Simulation summary

| Crystal | Space group | System | Method | Remark | Result | measured |
|---|---|---|---|---|---|---|
| Cr2AsSb (11-20) | P-6m2, no. 187 | 5.7 Å film | DFT (PBE) | - | average distance from each atom to its closest neighbor 2.551 Å; slab thickness between the outermost nuclei 4.187 Å; shortest interatomic contact 2.510 Å | - |
| CdGa2S4 | Ama2, no. 40 | - | r²SCAN+D3(BJ) | - | hole conductivity effective mass (directional harmonic mean) 0.609 m_e | CdGa2S4 (I-4): hole mass = 0.59 m_e (single crystal, 10 K, analysis of measured exciton spectra) |
| SnGe2Te3 | Cm, no. 8 | - | PET-OMAD-S (machine-learned potential) | - | E_form -0.16 eV/atom | - |
| Cd2Zn4S3Te3 | Cm, no. 8 | In substituting for Cd (In(Cd)) (next to 2 S and 2 Te), 1 in 6 | DFT (r2SCAN) | - | cell length a 13.86 Å; length of lattice vector b 4.212 Å; lattice parameter c 11.85 Å; average distance from the dopant site to its 4 nearest neighbors 2.710 Å; volumetric strain based on volume per atom 0.929 % | - |
| InGa2P2As | Cm, no. 8 | neutral As vacancy (V(As)), 36-atom cell, from the pure elements | PET-OMat-S+D3(BJ) (machine-learned potential) | - | formation energy E_f 2.91 eV | - |
| Ni2InBi (100) | Pmn21, no. 31 | 6.1 Å film | DFT (r2SCAN) | doubtful: it includes the strain energy of another functional's geometry | surface energy σ 0.99 J m⁻² | - |
| TaGeSi | P3212 | (0001) surface, 13.4 Å film | DFT (LDA) | - | work function φ 4.59 eV | - |
| Hf4Al2CN | P-3m1 | - | DFT (PBEsol) | - | density of electronic states g(E) within roughly 0.2 eV on either side of the Fermi level 0.361 states/eV per atom | - |
| Ba4I7Cl | Pm, no. 6 | - | PET-OMAD-S (machine-learned potential) | - | atomic volume 39.0 Å3/atom | - |
| Sn3GeSe8 | P-3m1, no. 164 | - | HSEsol | - | calculated Eg (direct) 0.918 eV | - |
| Ga4AlP5 (11-20) | R3m, no. 160 | 7.7 Å film | DFT (LDA) | - | E_vac − E_CBM 4.33 eV | - |
| ScAl4InN6 | C2/m, no. 12 | - | DFT (PBEsol) | doubtful | effective mass of electrons 0.56 m_e | - |